DFT results

[HSE06+D3(BJ)] orthorhombic C₂H₆Cl₅SeTa in Cmc2₁ (remark: doubtful: it includes the strain energy of another functional's geometry): ΔH_f = -0.72 eV atom⁻¹
[MACE-MPA-0 (machine-learned potential)] orthorhombic AlFeGa in Pmmm: B_0 = 110 GPa
[DFT (PBEsol)] orthorhombic AlGa in Cmcm, lattice parameters set to AlSb values (remark: without LO-TO splitting): highest Γ-point phonon frequency = 180 1/cm
[AK13] cubic Cl₆Fr₂InK in Fm3̄m: mean clamped-ion dielectric constant = 2.325, onset of the high-absorption region (α ≥ 10/μm) = 5.389 eV, 589 nm reflectivity = 4.987 %, n at 589 nm = 1.575, k (589 nm) = 0.000, n at 193 nm = 1.894
[HSE06 hybrid DFT] monoclinic BaSrNb₄O₁₂ (SBN50) in P2/m, biaxially strained by +2.4% in the (100) plane: theoretical smallest direct gap = 4.399 eV; vs measured: unstrained Ba0.5Sr0.5Nb2O6 (alloy, P4bm): smallest direct gap 4.4 eV (photoelectrolysis quantum efficiency)
[evGW0@PBEsol] monoclinic C₄H₈N₂S₂ in C2/c: theoretical smallest direct gap = 6.352 eV
[rev-vdW-DF2] MnSe2 in P-3m1, spins 120° spiral: average nearest-neighbour interatomic distance = 2.459 Å
[r2SCAN meta-GGA] orthorhombic CoFe₃Ge₄Y₂ in C222: total magnetic moment per atom = 0.75 μB per atom
[r2SCAN meta-GGA] trigonal Al₄As₅BiIn₂ in P3m1: G_H = 34.45 GPa, Young's modulus (Voigt–Reuss–Hill average) = 87.35 GPa, single-crystal elastic constant C11 = 112.3 GPa, single-crystal elastic constant C12 = 42.67 GPa, single-crystal elastic constant C13 = 29.84 GPa
[DFT (PBEsol)] cubic Ba₄Fe in Pm3̄m: single-crystal elastic constant C44 = 9.09 GPa, max. atomic spin moment m_s = 2.342 Bohr magnetons, Poisson's ratio from the Hill-averaged bulk and shear moduli = 0.091, longitudinal wave velocity of the polycrystalline aggregate = 2.179 km/s, polycrystalline transverse sound velocity = 1.461 km/s, Debye temperature from elastic constants = 131.8 K
[DFT (PBEsol)] orthorhombic NbPt₂ in Immm: electronic density of states near the Fermi level (within about 0.2 eV) = 0.531 states/eV per atom, mean magnitude of the group velocity on the Fermi surface = 6.276 10⁵ m/s
[MS-PBEl] rhombohedral AsF₆Rh in R3̄: cell volume per atom = 14.3 Å^3/atom
[HSE06 hybrid DFT] RhSn2 in Cmce, -1% biaxial strain in the (010) plane: cell volume per atom = 20.0 Å^3/atom; vs measured: unstrained RhSn2 (I4/mcm): volume 19.25 Å³/atom (diffraction)
[r2SCAN meta-GGA] cubic perovskite cesium zinc trifluoride: m_e* = 0.42 m0
[DFT (PBEsol)] FeCo4Ga3 in R-3m, -1% biaxial strain in the (0001) plane: cell volume per atom = 11.2 Å^3/atom
[r2SCAN meta-GGA] tetragonal AgMg₃Y₄ in P4/mmm, lattice parameters set to Mg₃La₄Ag values: average nearest-neighbour interatomic distance = 3.374 Å, average first-shell bond length around the Y site = 3.537 Å